Computed values

C2N4O4Te3 (C2/c, no. 15) by rVV10 => volume 17.3 Å³ per atom
AuBa2CoN2 (Pmmm, no. 47) by MACE-MPA-0 (machine-learned potential) => volume 20.6 Å³ per atom
LiNaO4S (I-4, no. 82) by MACE-MPA-0 (machine-learned potential) => volume 14.2 Å³ per atom [experimental value: LiNaO4S (P31c): volume 11.83 Å³/atom (296 K, diffraction)]
antimony oxybromide (P4/nmm, no. 129), (001) in-plane biaxial strain of +1.5% by r2SCAN+rVV10 => volume 20.0 Å³ per atom
Pb2Ge3C (Cm), at 8 GPa by DFT (PBEsol) => volume 21.4 Å³ per atom
B2F3I3 (P-6), at 1 GPa by DFT (LDA) => volume 23.4 Å³ per atom
CN3Zr4 (Cmmm, no. 65) by DFT (PBEsol) => volume 12.0 Å³ per atom
GeMn2 (P63/mmc, no. 194), -1% [0001] uniaxial strain by mBEEF (remark: doubtful) => volume 13.5 Å³ per atom
CaI6KNaSr (R3, no. 146) by DFT (PBEsol) => volume 42.4 Å³ per atom
MnPtTe (R3m, no. 160) by DFT (PBEsol) => volume 20.2 Å³ per atom
InTe2 (Pa-3) by r2SCAN+D3(BJ) => volume 33.7 Å³ per atom
O4Sn2Ti (P42/mbc, no. 135), -1.5% [110] uniaxial strain by PET-OMAD-S (machine-learned potential) => volume 14.9 Å³ per atom